First-principles data

Q: What does r2SCAN+rVV10 give for SiZrCN in R3m?
A: The atomic volume is 10.2 Å³/atom.

Task: estimate the SCAN result for Be2SiGeP3Sb in P1.
Answer: atomic volume 18.7 Å³/atom

Task: estimate the DFT (LDA) result for tetragonal Sc2NiTl in P4/mmm.
Answer: atomic volume 18.0 Å³/atom

Q: What does DFT-PBEsol give for trigonal ordered In0.5Al0.5N in P3m1 (at 5 GPa)?
A: The atomic volume is 12.5 Å³/atom.

Task: estimate the DFT-HSE06 result for tetragonal ZnYPd2 in P4/mmm.
Answer: atomic volume 17.9 Å³/atom

Q: What does PET-OMat-S (machine-learned potential) give for tetragonal potassium tellurate (K2TeO4) in I4/mmm?
A: The atomic volume is 15.6 Å³/atom.
When K2TeO4 (Pnma) is measured, the volume is 18.52 Å³/atom (diffraction).

Task: estimate the PET-OMat-S (machine-learned potential) result for infinite-layer CaCuO2 (-1.6% biaxial strain in the (110) plane).
Answer: atomic volume 11.7 Å³/atom

Task: estimate the HISS result for trigonal ordered Mg4.5Cd0.5In in P-3m1.
Answer: atomic volume 22.4 Å³/atom